| formula | symmetry | system | experiment | theory | remark | calculated E<sub>g</sub> [eV] |
|---|---|---|---|---|---|---|
| Ag<sub>2</sub>CdSiTe<sub>4</sub> | I-42m | - | - | HSE06 hybrid DFT | - | 1.11 |
| SrCaGe | Pnma | - | - | HSE06 hybrid DFT | - | 0.86 |
| C<sub>2</sub>SO<sub>4</sub>F<sub>4</sub> | P2<sub>1</sub>/c | - | - | evGW0 | - | 11.98 |
| NiHg7As8P8 | P1 | - | - | r2SCAN+rVV10 | - | 0.14 |
| MnTi2O6 | P42/mnm | - | - | r2SCAN+U | - | 1.28 |
| SrErAuTe<sub>3</sub> | Cmcm | - | - | HSE06 hybrid DFT | 4f levels left out | 1.23 |
| Ni<sub>13</sub>Pd<sub>2</sub> | P-1 | - | - | r2SCAN meta-GGA | - | 0.00 |
| TlAlSiO4 | P21/c | - | - | r2SCAN meta-GGA | - | 3.95 |
| La<sub>16</sub>Ni<sub>7</sub>SnIr<sub>8</sub>O<sub>48</sub> | P-1 | - | - | r2SCAN+U | - | 0.00 |
| Sm<sub>11</sub>Mg<sub>9</sub>Ni<sub>4</sub> | Cmmm | - | - | r2SCAN meta-GGA | 4f levels left out | 0.00 |
| YAlSe<sub>3</sub> | Pm | - | - | HSE06 hybrid DFT | - | 2.49 |
| In<sub>4</sub>SeS<sub>5</sub> | Pmmn | - | - | HSE06 hybrid DFT | - | 1.26 |
| LuAP (LuAP) | - | - | - | HSE06 hybrid DFT | - | 7.72 |
| Mg10TiSnO8(BO3)4 | C2/m | - | - | HSE06 hybrid DFT | - | 5.30 |
| monoclinic arsenic selenide | P2<sub>1</sub>/c | - | band gap = 1.8 eV | r2SCAN+D4 | - | 1.58 |
| BGO (bismuth germanate) | - | - | band gap = 4.1 eV (eulytite, 298 K, approximate value) | HSE06 hybrid DFT | - | 4.96 |
| wurtz-stannite Ag<sub>2</sub>CdSiS<sub>4</sub> | - | - | band gap = 2.56 eV (powder, diffuse reflectance) | r2SCANh | - | 2.18 |
| spinel magnesium orthogermanate | - | start: r²SCAN | Mg2GeO4 (spinel, Fd-3m): optical gap = 5.1 eV (film, spectroscopic ellipsometry) | GW (G0W0@r2SCAN) | - | 6.56 |
| orthorhombic perovskite SZO | Pnma | - | - | an optimally tuned hybrid with spin-orbit coupling | - | 6.04 |
| BaGaN | P4/nmm | - | - | r2SCAN+rVV10 | - | 0.00 |
| Cs2ZnTe2 | Ibam | - | - | HSE06 hybrid DFT | - | 2.92 |
| BiAl16Sb15O48 | R3 | - | - | HSE06 hybrid DFT | - | 3.85 |
| rhombohedral LaGaO3 | R-3c | - | LaGaO3 (Pnma): band gap = 4.4 eV | HSE06 hybrid DFT | - | 5.50 |
| Cu2ZnGeSe2S2 | Pmn21 | - | Cu2ZnGeSe2S2 (alloy, I-4): band gap = 1.69 eV (film, external quantum efficiency edge) | HSE06 hybrid DFT | - | 1.52 |